| crystal | space group | case | method | remark | net magnetic moment μ [μ_B/atom] | measured |
|---|---|---|---|---|---|---|
| Fe3PtNi2 | C2/m | - | PBE | - | 1.62 | - |
| FeAl | Pm-3m | - | LDA | - | 0.30 | - |
| Ni2CoFe5 | Cmm2 | - | r2SCAN | - | 2.06 | - |
| HoN | Fm-3m | - | HSEsol | not the ground state | 2.00 | saturation moment per atom 4.6 μB (0 K) |
| Cr2MgSe4 | Fd-3m | - | LDA | - | 0.86 | - |
| CsCl-type RhFe (110) | - | thickness t = 10.5 Å | PBEsol | - | 2.11 | - |
| PtVSi | - | (110)-oriented slab, ≈8-Å-thick layer with the outermost Si substituted by Zr, indices in the ordered crystal's lattice basis | PBEsol | - | 0.33 | - |
| CoFeB | Ima2 | - | PBE | - | 1.03 | - |
| NiCoFe | P3m1 | - | PBE | - | 1.64 | Fe0.3333Co0.3333Ni0.3333 (alloy, Fm-3m): saturation moment per atom 1.7 μB (5 K, SQUID magnetometry) |
| VWNb2O8 | Cmm2 | - | AM05 | not the ground state | 0.19 | - |
| Ir2CoMn3Ge6 | Cmmm | - | PBEsol | - | 0.44 | - |
| MnSe2 | Pa-3 | - | LDA | not the ground state | 0.34 | MnSe2 (P-3m1): saturation moment per atom 1.3 μB (monolayer, film, approximate, MBE-grown on GaSe-seeded GaAs) |